DFT results

Q: What does PET-OMat-S (machine-learned potential) give for ScGaN2 (space group P4/mmm) (on the lattice of ScInN2)?
A: The compression modulus is 105 GPa.

Task: estimate the PBEsol result for YPaO₄ (space group I4₁/amd) ((001) biaxial strain, ε = +3%).
Answer: average electron effective mass 2.31 m_0

Task: estimate the r2SCAN result for CdMgGa₄O₈ (space group F-43m) ((001) biaxial strain, ε = +2%).
Answer: calculated energy gap 2.7 eV

Q: What does MACE-MPA-0 (machine-learned potential) give for LaB₆ (space group Pm-3m) (at 4 GPa)?
A: The volume is 10 Å^3/atom.
Measurements on LaB6 (Pm-3m) at ambient pressure find a volume of 10.26 Å³/atom (diffraction).

Q: What does PBEsol give for ThRh₂ (space group P6₃/mmc) (remark: without LO-TO splitting)?
A: The ω_max(Γ) is 155 1/cm.

Task: estimate the PBE+U result for a sheet of CdMnCl4.
Answer: average electron effective mass 0.47 m_0

Q: What does SevenNet-0 (machine-learned potential) give for PtS (space group P4₂/mmc)?
A: The volume is 19 Å^3/atom.
When it is measured, the volume is 18.36 Å³/atom (diffraction).

Task: estimate the vdW-DF-cx result for Be5Zn (space group P6/mmm) (remark: doubtful: the result may have an error that comes from the set-up or the analysis; without LO-TO splitting).
Answer: ω_max(Γ) 940 1/cm

Q: What does LDA give for MgCdSn2O6 (space group R3) (at 5 GPa)?
A: The average electron effective mass is 0.22 m_0.

Q: What does SevenNet-0 (machine-learned potential) give for alpha-quartz GeO₂ (biaxially strained by +3% in the (0001) plane, cell otherwise fixed)?
A: The energy difference ΔE with respect to the unstrained lattice is 5.514 meV/atom and the average in-plane stress (σxx + σyy)/2 (tensile > 0) is 1.956 GPa.

Q: What does HSEsol give for a sheet of SnSSe?
A: The E_vac − E_VBM is 6.7 eV.

Task: estimate the r2SCAN result for antiperovskite Sr₃PbO.
Answer: volume 28 Å^3/atom
In the lab, it shows a volume of 27.32 Å³/atom (diffraction).

Q: What does PBEsol give for MgZn₃O₄ (space group P3m1)?
A: The calculated energy gap is 1.1 eV.
When Mg0.25Zn0.75O (alloy, wurtzite, P63mc) is measured, the band gap is 3.8 eV (film, 300 K, optical absorption).

Q: What does GFN1-xTB (tight binding) give for Ti5C2N3 (space group R-3m) (+2% biaxial strain in the (0001) plane)?
A: The energy difference ΔE with respect to the unstrained lattice is 10.60 meV/atom and the average in-plane stress (σxx + σyy)/2 (tensile > 0) is 8.146 GPa.

Q: What does PBEsol give for InAlO3 (space group R3c)?
A: The volume is 10 Å^3/atom.

Task: estimate the SevenNet-0 (machine-learned potential) result for HfTa₃C₄ (space group Pm-3m) ((111) biaxial strain, ε = +2%) (remark: without LO-TO splitting).
Answer: ω_max(Γ) 566 1/cm